Calculations on Mn₅Al (P4/mmm) with r²SCAN yield a formation energy of -0.1 eV/atom.
Calculations on Mo₃Co₃C (Fd3̄m) with r²SCAN yield a shear modulus of 102 GPa and a Young's modulus of 268 GPa.
With r²SCAN, we obtain for alpha-Rh₂As a bulk modulus of 211 GPa.
With r²SCAN, we obtain for CsK2Cu3As2 (R-3m) a magnetic moment of 0.0 μB/atom.
Calculations on Sr₃Pd₄As₄ (Pmmm) with r²SCAN yield a density of 6.88 g/cm³, an energy above competing phases of -2 meV/atom, a cohesive energy of 4.01 eV/atom and a states at Fermi level of 0.31 per eV per atom.
With r²SCAN, we obtain for CaMg2P2 (P-3m1) a density of 2.32 g/cm³, an energy above competing phases of -109 meV/atom and a cohesive energy of 3.60 eV/atom.
Calculations on Mg2WO5 (C2/c) with r²SCAN yield a volume of 11 Å³/atom.
With r²SCAN, we obtain for Ti₂AlC MAX phase a volume of 14 Å³/atom.
Calculations on K₂TeS₄ (P1) with r2SCAN+rVV10 yield a density of 2.59 g/cm³, an energy above competing phases of 122 meV/atom and a cohesive energy of 3.02 eV/atom.
Calculations on Na₃Cu(CO₃)(PO₄) (P2₁/m) with r2SCAN+U yield a formation energy of -2.0 eV/atom.
With r²SCAN, we obtain for ZnInAlO₄ (Cmcm) a magnetic moment of 0.0 μB/atom.
Calculations on SrTh₃Bi₄ (Cmmm) with r²SCAN yield a volume of 35 Å³/atom.
With r²SCAN, we obtain for Mg₂C₃ (C2/m) a shear modulus of 69 GPa and a Young's modulus of 172 GPa.
Calculations on DyAgSn (P6₃mc) with r²SCAN yield a density of 9.14 g/cm³, an energy above competing phases of -88 meV/atom and a states at Fermi level of 0.12 per eV per atom.
Calculations on Na₂HgGeSe₄ (I4̄2m) with r²SCAN yield a formation energy of -0.7 eV/atom.
With r²SCAN, we obtain for the (1 0 1) CuAu-I-type MnPd surface a surface energy of 1.6 J/m2.
Calculations on NaSrAsO₄ (P6₁) with HSE06 yield a calculated band gap of 5.5 eV.
Calculations on Ti₆Ge₅ (Ibam) with phonons alone in r2SCAN, at 300 K yield a mean free path of electrons at 300 K in r2SCAN of 1.5 nm.
With r²SCAN, we obtain for the (011̄2) CaBePH surface (P3m1) a surface energy of 1.0 J/m2.
Calculations on AlTaO4 (C2/m) with r²SCAN yield a density of 6.41 g/cm³, an energy above competing phases of 7 meV/atom and a cohesive energy of 7.02 eV/atom. When AlTaO4 (alumotantite, Pbcn) is measured, the density is 7.47 g/cm³.
With r2SCAN+U, we obtain for Li4Mn3O8 (C2/m) a formation energy of -2.1 eV/atom.
Calculations on the (1 1 1) CuAl2-type Ta₂Ni surface (without spin polarization) with r²SCAN yield a surface energy of 3.0 J/m2.
Calculations on YInO₃ (P6₃cm) with r2SCAN+rVV10 yield a volume of 14 Å³/atom. In the lab, it shows a volume of 13.86 Å³/atom (diffraction).
With r²SCAN, we obtain for the (1 0 0) CeNiGa₆ surface (P4/mmm) a surface energy of 1.1 J/m2.
With r2SCAN+DMFT at 600 K with a fixed double counting, we obtain for orthorhombic TiNiSi a magnetic ions' share of the states at the poorer edge of the gap by DMFT, taken as 0 if there is no gap or a wide band sets it of 0.00 %.
Calculations on the (1 0 1) orthorhombic CaNbO₃ surface with PBEsol yield a surface energy of 1.3 J/m2.
With r²SCAN, we obtain for CaB₂C₆ (P6/mmm) a density of 2.15 g/cm³, an energy above competing phases of 34 meV/atom, a cohesive energy of 6.90 eV/atom and a states at Fermi level of 0.04 per eV per atom.
With r2SCAN+rVV10, we obtain for Cu₂MgSnTe₄ (I4̄2m) a bulk modulus of 50 GPa.
Calculations on LiRh (P6̄m2) with r²SCAN yield a formation energy of -0.2 eV/atom.
Calculations on ZrNb₇ (R3̄m) with r²SCAN yield a calculated band gap of 0.0 eV.
With PBEsol, with HSE06's band energies, we obtain for Cu₂MgSiTe₃S (Cm) (carriers: electrons) an electron mobility from full matrix elements, along the best axis of 390 cm²/(V s), a weighted electron mobility, the mobility times the density-of-states mass to the power 3/2 of 110 cm²/(V s), a momentum relaxation time of electrons of 68 fs, a size of the Seebeck coefficient with 10¹⁸ electrons per cm³, by that model of 350 μV/K, an acoustic phonons' share of the electrons' resistance, to the nearest 5% of 5 % and an electrons' density-of-states mass on HSE06's bands of 0.46 mₑ.
Calculations on the (0 1 1) farringtonite Mg₃(PO₄)₂ surface (P2₁/c) with r²SCAN yield a surface energy of 0.8 J/m2.